Simulation summary

Calculations on C7H5IO2 (P21) (pressure: 3 GPa) with HSE06+D3(BJ) yield a calculated direct band gap of 2.714 eV and a hole eff. mass (directional harmonic avg.) of 1.208 mₑ.
Calculations on 6H-SiC (initial symmetry P63mc, configuration 1) with MS-B86bl yield an atomic volume of 10.5 A^3/atom. Experimentally, it has a volume of 10.36 Å³/atom (6-layer polytype, diffraction).
Calculations on CaZrPb2O6 (P4mm) with PBEsol yield a lowest zone-centre optic mode frequency (negative when imaginary) of -89.70 cm^-1.
Calculations on CsCrTe2 (R3m) (at 0.5 GPa) with SCAN yield an atomic volume of 32.0 A^3/atom.
Calculations on ordered CuBS1.5Se0.5 (Pc) with r2SCAN yield a minimum first-shell coordination distance d_min of S of 1.930 angstrom and a longest S–neighbour distance in the first coordination sphere of 1.980 angstrom.
Calculations on PdPtSi2 (Pmc21) with MACE-MPA-0 (machine-learned potential) yield an atomic volume of 15.0 A^3/atom.
With SevenNet-0 (machine-learned potential), we obtain for HfMgTi2As2 (I4mm) an enthalpy of formation of -0.75 eV per atom.
Calculations on MoCo2Cu (I4/mmm) with MACE-MPA-0 (machine-learned potential) yield a Hill-averaged shear modulus GH of 111.9 GPa, a VRH-averaged elastic modulus E of 290.5 GPa, an elastic constant C11 of 342.4 GPa, an elastic constant C12 of 160.6 GPa, an elastic constant C13 of 203.1 GPa and an elastic constant C33 of 341.6 GPa.
With rSCAN, we obtain for MnK2F5 (P4/mmm) (remark: not the ground state; doubtful: the gap is so narrow that the bands may be inverted) a hole eff. mass (directional harmonic avg.) of 1.557 mₑ.
With PBEsol, we obtain for Nb4Li4SO7 (Cm) an electron band mass of 2.05 mₑ.
Calculations on CdMoNbC (P-3m1) with PET-OMAD-S (machine-learned potential) yield an atomic volume of 14.8 A^3/atom.
Calculations on Ga4Al3As7 (R3) (at 6 GPa) with SOGGA yield a calculated direct band gap of 1.686 eV.
Calculations on PdWSi (Pnma) with PBEsol (remark: without LO-TO splitting) yield a highest-frequency Γ mode without LO–TO splitting of 423 cm^-1.
With r2SCAN, we obtain for Pd2Co5 (C2/m) a density of states within about 0.2 eV of the Fermi energy of 0.730 states/eV per atom, a spin polarisation near the Fermi level of -67.23 % and a maximum local spin moment of 1.983 μ_B.
Calculations on Mn2SiSe4 (I-42m) with PET-OMat-S (machine-learned potential) (remark: doubtful: it relaxed to a cell whose proportions differ from the given one's by over 8%) yield an enthalpy of formation of -0.42 eV per atom.
With BEEF-vdW, we obtain for GaAg2ZnLa4 (R3m) (R3m ordered phase, 25% dissimilar pairs) (remark: doubtful: it includes the strain energy of another functional's geometry) an enthalpy of formation of -0.37 eV per atom.